First-principles data

formula & symmetry & system & functional & remark & result & measured \\
\hline
monoclinic ordered Ga$_{0.4}$Al$_{0.6}$As$_{0.2}$Sb$_{0.8}$ & No. 8 & -1% uniaxial strain parallel to [010] & DFT-r2SCAN & - & orientationally averaged effective hole mass (harmonic average) 0.154 m_e; E$_{strained}$ − E$_{unstrained}$ 0.822 meV atom⁻¹; longitudinal stress in uniaxial tension (+) or compression (−) -0.918 GPa & - \\
hexagonal B$_{2}$In & No. 191 & - & DFT-HSE06 & - & calculated electronic band gap 0.00 eV & - \\
hexagonal TeZn & No. 181 & - & M05 & - & calculated electronic band gap 1.93 eV & TeZn (zincblende, F-43m): band gap = 2.3 eV \\
trigonal Al$_{4}$As$_{3}$Ga$_{2}$Sb$_{3}$ & No. 156 & - & DFT-HSE06 & - & calculated electronic band gap 0.97 eV & - \\
orthorhombic LiNOSi & No. 59 & - & MACE-MPA-0 (machine-learned potential) & - & ΔE$_{f}$ -1.66 eV atom⁻¹ & - \\
monoclinic C$_{6}$H$_{14}$O$_{5}$ & No. 5 & under 3 GPa & HSE06+D3 & - & calculated minimum direct band gap 7.977 eV; orientationally averaged effective hole mass (harmonic average) 1.847 m_e & - \\
Ruddlesden-Popper O$_{4}$SnSr$_{2}$ & No. 139 & under 6 GPa & MVS & - & orientationally averaged effective hole mass (harmonic average) 1.369 m_e & - \\
monoclinic BaGd$_{2}$Se$_{3}$ & No. 12 & - & MACE-MPA-0 (machine-learned potential) & - & G$_{H}$ 32.22 GPa; Young's modulus E in the Hill approximation 81.47 GPa; Poisson's ratio (Hill) 0.264; longitudinal wave velocity of the polycrystalline aggregate 3.872 km/s; speed of sound (shear waves, polycrystal) 2.191 km/s; Debye temperature Θ$_{D}$ from the average sound velocity 237.8 K & - \\
monoclinic ordered ZrS$_{0.5}$Te$_{1.5}$ & No. 6 & in the unit cell of Ti$_{2}$STe$_{3}$ & rev-vdW-DF2 & - & DOS near E$_{F}$ (about ±0.2 eV) 0.372 states/eV per atom & - \\
MgBi2O4 & C2/m & - & DFT-HSE06 & - & crystallographic density D$_{x}$ 8.199 g/cc; average distance from each atom to its closest neighbor 2.142 Å; lattice parameter along the a axis 11.64 Å; b lattice parameter 3.266 Å; lattice parameter c 6.553 Å; angle between the a and c axes of the conventional cell 124.6 deg & - \\
trigonal CrMoN$_{4}$V$_{2}$ & No. 164 & (0001) biaxial strain, ε$_{∥}$ = +2%, ε$_{⊥}$ = 0 & PET-OMAD-S (machine-learned potential) & - & E$_{strained}$ − E$_{unstrained}$ 15.59 meV atom⁻¹; half-trace of the in-plane stress tensor (compression negative) 13.91 GPa & - \\
LaYMn4Si4 & Cmmm & - & DFT-PBEsol & without LO-TO splitting & highest-frequency Γ mode without LO–TO splitting 398 cm^-1 & - \\
HfTaS2Se2 & - & sheet, +4.8% biaxial strain in its plane & DFT (LDA) & - & DOS near E$_{F}$ (about ±0.2 eV) 0.438 states/eV per atom; E$_{strained}$ − E$_{unstrained}$ 48.16 meV atom⁻¹; mean in-plane 2D stress (positive = tensile) 4.124 N/m & - \\
orthorhombic B$_{4}$Co$_{2}$Mo & No. 71 & - & LAK & - & DOS near E$_{F}$ (about ±0.2 eV) 0.250 states/eV per atom & - \\
RuMo4Ni & P3m1 & - & DFT-r2SCAN & - & DOS near E$_{F}$ (about ±0.2 eV) 0.869 states/eV per atom & - \\
MnCl2 & P21 & on the lattice of CrCl2 & PBEsol+DMFT & - & largest screened d-shell local moment in the paramagnetic phase 4.873 Bohr magnetons; largest instantaneous d-electron local moment 4.886 Bohr magnetons & - \\
rhombohedral Ge$_{6}$Se$_{3}$SnTe$_{4}$ & No. 160 & - & r²SCAN+rVV10 & - & volume 25.9 A^3/atom & - \\
trigonal Al$_{2}$Ni$_{3}$PdTi$_{2}$ & No. 156 & +1% uniaxial strain parallel to [1$\bar{1}$00] & DFT-r2SCAN & - & strain averaged over the two transverse directions -0.297 % & - \\
rhombohedral GdHO & No. 166 & - & mTASK & - & magnetic moment per atom 2.33 μ_B/atom & - \\
orthorhombic ordered GaP$_{0.875}$As$_{0.125}$ & No. 42 & - & SCAN0 & - & calculated electronic band gap 2.96 eV & - \\
B2 AlNi & No. 221 & - & DFT-r2SCAN & doubtful & bulk modulus K 185 GPa & bulk modulus = 166 GPa \\
AlFe$_{2}$BiO$_{6}$ & P4/mmm, no. 123 & - & PBEsol+DMFT & - & largest screened d-shell local moment in the paramagnetic phase 3.965 Bohr magnetons; largest instantaneous d-electron local moment 4.103 Bohr magnetons & - \\
inverse Heusler Mn2CoSi & F-43m & - & DFT-PBEsol & - & ΔE$_{f}$ -0.42 eV atom⁻¹ & - \\
rhombohedral Ag$_{2}$Co$_{2}$Cu & No. 160 & - & MACE-MPA-0 (machine-learned potential) & - & volume 14.1 A^3/atom & - \\
SnGaBa$_{2}$P & P2$_{1}$/m, no. 11 & - & SevenNet-0 (machine-learned potential) & - & ΔE$_{f}$ -0.85 eV atom⁻¹ & - \\
Pb2CdSn2S5 & R-3m & +0.5% biaxial strain in the (0001) plane & DFT-HSE06 & - & lattice parameter along the a axis 4.130 Å; lattice parameter c 49.86 Å; crystallographic density D$_{x}$ 6.254 g/cc; average distance from each atom to its closest neighbor 2.890 Å; shortest Sn–neighbor distance in the first coordination shell 2.905 Å; longest Sn–neighbour distance in the first coordination sphere 2.911 Å & - \\
tetragonal HfO$_{3}$Sr & - & -0.75% uniaxial strain parallel to [110] & DFT (LDA) & - & E$_{strained}$ − E$_{unstrained}$ 0.695 meV atom⁻¹; longitudinal stress in uniaxial tension (+) or compression (−) -2.235 GPa & - \\
orthorhombic Pd$_{2}$SbSc & No. 71 & - & PET-OMat-S (machine-learned potential) & - & bulk modulus K 115 GPa & - \\
triclinic GaNbO$_{4}$ & No. 1 & P1-type order, 65% pairs of dissimilar atoms & MACE-MPA-0 (machine-learned potential) & - & volume 13.2 A^3/atom & GaNbO4 (C2): volume = 12.59 Å³/atom (diffraction) \\
ZrMoSi & P-62m & - & DFT-PBEsol & - & bulk modulus K 188 GPa & - \\
TlCoCl3 & P63/mmc & spins 90° spiral & AM05 & - & largest on-site spin moment 2.364 Bohr magnetons; energy relative to the state initialized with parallel spins 45.38 meV per Co atom & - \\
Sr2Cu2CoO2Se2 & I4/mmm & - & DFT-PBEsol & - & volume 16.1 A^3/atom & volume = 16.72 Å³/atom (298 K, diffraction) \\